Crystal	Symmetry	System	Functional	Volume per atom [Å³ per atom]	experimental value
monoclinic SrBiBS₄	C2/m	-	r²SCAN	24	-
CuPt-ordered GaAlAs₂	-	at 1.5 GPa	WC	23	-
In4AsPSb2	I-4	+1% uniaxial strain along [001]	LDA	30	-
rhombohedral KNbO3	R3m	+1.5% uniaxial strain along [1-100]	AM05	13	unstrained KNbO3 (P4mm): volume = 12.98 Å³/atom (diffraction)
rhombohedral Rb₄SeTe	R3̄m	-2.4% biaxial strain in the (11-20) plane	LDA	42	-
orthorhombic MoPAs	Cmc2₁	-0.75% biaxial strain in the (001) plane	r²SCAN	16	-
tetragonal CuAgCdSnS₄	I4̄	-	PET-MAD-S 1.6 (machine-learned potential)	23	-
In	I4/mmm	+0.8% uniaxial strain along [110]	PET-OMat-S (machine-learned potential)	27	unstrained In (I4/mmm): volume = 25.49 Å³/atom (diffraction)